Calculated properties

crystal; space group; case; lab value; theory; remark; result
trigonal In2PSb; #156; uniaxial strain ε = +1.5% along [0001]; -; SevenNet-l3i5 (machine-learned potential); -; "energy relative to the unstrained structure 1.472 meV/atom; uniaxial stress (+ tensile, − compressive) 1.003 GPa"
rhombohedral Mg2Sn2As3; #160; -; -; PBEsol; -; D(E) averaged from about 0.2 eV below to about 0.2 eV above EF 0.316 states/eV per atom
tetragonal La2LuAlO6; #123; -; -; r2SCAN; -; ΔHf -3.5 eV per atom
YGdO3; P3m1; -2% uniaxial strain along [1-100]; -; PBEsol; -; net magnetization 1.4 Bohr magnetons per atom
monoclinic Ge3Si3N8; #5; uniaxial strain ε = +2.4% along [100]; -; PBE; doubtful; "directionally averaged hole effective mass (harmonic mean) 1.450 m_0; energy relative to the unstrained structure 6.244 meV/atom"
Zr2Rh4AlSb; R-3m; +1% biaxial strain in the (0001) plane; -; r2SCAN; -; strain component in the direction normal to (0001) -1.167 %
BaPbSn2O6; P4/mmm; -; -; PBE; -; conduction-band effective mass 0.20 m_0
orthorhombic GaAlSb2; #31; -; -; LDA; -; ΔHf -0.2 eV per atom
tetragonal CoNi2Si6; #139; at a pressure of 3 GPa; -; PBEsol; -; "lattice constant a 3.764 angstrom; lattice parameter c 15.90 angstrom; theoretical density 5.083 g/cm3; mean nearest-neighbor separation 2.289 angstrom; minimum distance from Co to its nearest neighbors 2.286 angstrom; longest Co bond length in the first coordination shell 2.286 angstrom"
cubic Pb2FeI6; #225; -; -; PBE; doubtful; D(E) averaged from about 0.2 eV below to about 0.2 eV above EF 0.305 states/eV per atom
Pt2CoNiAl4; P4/mmm; -; -; PET-OMat-S (machine-learned potential); -; cell volume per atom 13 Å3/atom
tetragonal CsCdSb; #129; -; -; vdW-DF-cx; -; bulk modulus B 21 GPa
tetragonal Ca2PbP2; #115; -; -; MACE-MPA-0 (machine-learned potential); -; cell volume per atom 27 Å3/atom
orthorhombic tellurium monoiodide; #41; -; TeI (P-1): volume 38.50 Å³/atom (diffraction); PET-OMAD-S+D3(BJ) (machine-learned potential); -; cell volume per atom 33 Å3/atom
hexagonal cerium phosphate; #180; -; -; TPSS; -; maximum local spin moment 0.973 μ_B
monoclinic In8TeSeS6; #8; -1.5% biaxial strain in (010), no Poisson relaxation; -; r2SCAN; -; conduction-band effective mass 0.36 m_0
orthorhombic Pb4SSeTe2; #47; -; -; PBE; -; calculated bandgap 0.2 eV
HfZr3O8; P-42m; -1% biaxial strain in the (110) plane; -; PET-OMat-S (machine-learned potential); -; "energy relative to the unstrained structure 1.986 meV/atom; mean in-plane stress σ∥ (positive = tensile) -2.800 GPa"
tetragonal titanium dioxide; #136; fixed GeO2 cell; unstrained TiO2 (rutile, P42/mnm): band gap 3.0 eV (direct); LDA (VWN); -; calculated bandgap 2.0 eV
rock-salt cesium fluoride; #225; biaxially strained by +3% in the (001) plane; -; PBEsol; -; "energy relative to the unstrained structure 6.773 meV/atom; mean in-plane stress σ∥ (positive = tensile) 1.292 GPa"
orthorhombic ZnSnPAs; #24; biaxially strained by +1% in the (001) plane; -; PBE; -; "energy relative to the unstrained structure 1.326 meV/atom; mean in-plane stress σ∥ (positive = tensile) 0.890 GPa"
cubic GaAl3N4; #215; at a pressure of 4 GPa; -; MS2; -; cell volume per atom 10 Å3/atom
monoclinic AlBP2; #8; -; -; PET-OMAD-S (machine-learned potential); -; cell volume per atom 17 Å3/atom
tetragonal W7Nb; #115; uniaxial strain ε = +0.8% along [100]; -; GFN1-xTB (tight binding); -; "energy relative to the unstrained structure 2.191 meV/atom; uniaxial stress (+ tensile, − compressive) 4.832 GPa"
cubic antimony; #229; -; -; LDA; doubtful: it includes the strain energy of another functional's geometry; ΔE (vs. Pm-3m phase) 146.9 meV/atom
TlIn2P3; P3m1; +4.5% uniaxial strain along [1-100], other dimensions held; -; SevenNet-l3i5 (machine-learned potential); without LO-TO splitting; maximum zone-center phonon frequency (no LO-TO splitting) 313 1/cm
trigonal GaAlP2; #156; under uniaxial strain of +1.5% in the [11-20] direction, other dimensions fixed; -; MS2; -; "directionally averaged hole effective mass (harmonic mean) 0.339 m_0; energy relative to the unstrained structure 2.345 meV/atom; uniaxial stress (+ tensile, − compressive) 2.431 GPa"
HfZr2TiO8; C222; +3% biaxial strain in the (001) plane; -; HSE06; -; calculated minimum direct energy gap 4.606 eV
orthorhombic Sr4ZrTi3O12; #47; +1% biaxial strain in (010), no Poisson relaxation; -; PBEsol; doubtful; directionally averaged hole effective mass (harmonic mean) 1.230 m_0
cubic Ti4Co7Ge6; #229; -; -; MACE-MPA-0 (machine-learned potential); -; ΔHf -0.5 eV per atom
monoclinic Fe3CoNi8; #10; uniaxial strain ε = +2.25% along [001]; -; EAM (force field); -; "energy relative to the unstrained structure 2.303 meV/atom; uniaxial stress (+ tensile, − compressive) 2.939 GPa"
BaSrTiPbO6; Pmm2; +1.6% biaxial strain in the (001) plane; -; PBE; -; "energy relative to the unstrained structure 4.972 meV/atom; mean in-plane stress σ∥ (positive = tensile) 3.365 GPa"